[DFT-PBE] CoCu5Sn6 (space group R-3), (0001) biaxial strain, ε = +3%: average volume per atom = 19.6 Å³/atom
[PET-MAD-S 1.6 (machine-learned potential)] Al5P4As (space group I-4), -1.2% [001] uniaxial strain: average volume per atom = 20.9 Å³/atom
[DFT-PBEsol] Cs2LuAgI6 (space group Fm-3m): average volume per atom = 41.1 Å³/atom
[DFT-r2SCAN] ZrTi3N4 (space group Cmmm), +3% uniaxial strain along [100]: average volume per atom = 10.4 Å³/atom
[WC] stannite Cu2HgSnSe4: average volume per atom = 24.9 Å³/atom; vs measured: volume 24.25 Å³/atom (diffraction)
[DFT (LDA)] Sn3Si7 (space group R3m), (0001) biaxial strain, ε = -2.4%: average volume per atom = 22.4 Å³/atom
[DFT (LDA)] chalcopyrite AGSe: average volume per atom = 23.6 Å³/atom; vs measured: volume 24.26 Å³/atom (diffraction)
[GFN1-xTB (tight binding)] SiSn (space group Imm2), (001) biaxial strain, ε = +2.4%: average volume per atom = 27.6 Å³/atom
[DFT-PBEsol] CaCdPb (space group P-62m), +1% [1-100] uniaxial strain: average volume per atom = 26.9 Å³/atom
[DFT (LDA)] alpha-germanium monoselenide (space group Pnma), -1.5% [001] uniaxial strain: average volume per atom = 21.3 Å³/atom; vs measured: unstrained GeSe (Pnma): volume 22.91 Å³/atom (diffraction)
[MACE-MPA-0 (machine-learned potential)] Ti2NbCo8Cu (space group Pmm2), (001) biaxial strain, ε = -2%: average volume per atom = 12.2 Å³/atom
[MACE-MPA-0 (machine-learned potential)] AgCd2GaO4 (space group P2/m): average volume per atom = 12.9 Å³/atom
[DFT-PBEsol] W3MoO12 (space group I4mm), (001) biaxial strain, ε = +2.4%: average volume per atom = 14.4 Å³/atom
[PET-OMat-S (machine-learned potential)] HgVAl4Se8 (space group F-43m): average volume per atom = 23.0 Å³/atom
[DFT-PBEsol] BaCaTi2O6 (space group I-42m), (100) biaxial strain, ε = +2.4%: average volume per atom = 12.2 Å³/atom
[DFT-r2SCAN] HfNb3O8 (space group Immm), (010) biaxial strain, ε = +2.4%: average volume per atom = 12.4 Å³/atom